At the vdW-DF-C09 level, TaMoNiAl [F-43m] shows a lowest ω_opt(Γ) (< 0 if imaginary) of 171.1 cm^-1.
According to PBEsol, SmSnO [P4/nmm] has a lowest ω_opt(Γ) (< 0 if imaginary) of 37.74 cm^-1.
At the PBEsol level, CZTS [Ama2] shows a density of electronic states g(E) within roughly 0.4 eV on either side of the Fermi level of 0.304 states/eV per atom.
At the mBEEF level, Fe3Ni5 [R-3m] (+1.6% biaxial strain in the (0001) plane) shows a net spin moment of 1.50 μB/atom.
At the PET-MAD-S 1.6 (machine-learned potential) level, TiAgZn6 [P4/mmm] (remark: without LO-TO splitting) shows a highest phonon wavenumber at q = 0 (without LO–TO splitting) of 254 cm^-1.
According to r2SCAN+D3(BJ), C7H6Cl4N2O2 [Cc] (under 8 GPa) (remark: doubtful: two programs disagree under rVV10) has an orientationally averaged effective hole mass (harmonic average) of 4.695 m_e.
According to r2SCAN+D3(BJ), C6H4ClNO2 [P1] (under 2 GPa) has a cell parameter a of 3.464 angstrom, a b-axis length of 6.656 angstrom, a cell length c of 6.780 angstrom, a ρ_calc of 1.915 g/cc and a nearest-neighbor distance averaged over all atoms of 1.205 angstrom. In the lab, C6H4ClNO2 (P1) shows a = 3.678, b = 6.937, c = 7.037 Å (single crystal, 90 K, single-crystal X-ray diffraction, on the paper's own axes).
At the PBEsol+SOC level, PbSnMgSe3 [I4mm] (remark: doubtful: the gap is so narrow that the bands may be inverted) shows an electron effective mass m* of 0.15 m_e.
At the r2SCAN level, Cu2InAlS2Se2 [P1] (under 3 GPa) shows an orientationally averaged effective hole mass (harmonic average) of 0.503 m_e.
At the LAK level, Ge5Si2 [R3m] (under 1.5 GPa) shows an orientationally averaged effective hole mass (harmonic average) of 0.142 m_e.
According to r2SCAN, Ca4Mg4Si3Ge [I4mm] (+1.5% equibiaxial strain in (001)) has a calculated energy band gap of 0.26 eV.
According to HISS, Ga2AsSb [P3m1] has a calculated energy band gap of 0.31 eV. Experiment gives GaAs0.5Sb0.5 (alloy, F-43m) a band gap of 0.81 eV.
At the r2SCAN level, Ta4O5 [I4/m] shows a mean atomic volume of 11.0 Å3/atom.
At the MACE-MPA-0+D3(BJ) (machine-learned potential) level, stibnite antimony sulfide [Pnma] (+0.75% equibiaxial strain in (100)) shows an energy relative to the unstrained structure of 0.666 meV atom⁻¹ and a mean biaxial stress (tension positive) of 0.579 GPa.
At the PBEsol level, Sc2MnCuGa4 [Amm2] shows a density of electronic states g(E) within roughly 0.2 eV on either side of the Fermi level of 0.565 states/eV per atom, a spin polarization ratio near the Fermi energy of -39.25 % and a largest atomic spin magnetic moment of 2.422 μB.
According to PBEsol, CdMgZn3O5 [P1] has a calculated energy band gap of 0.75 eV.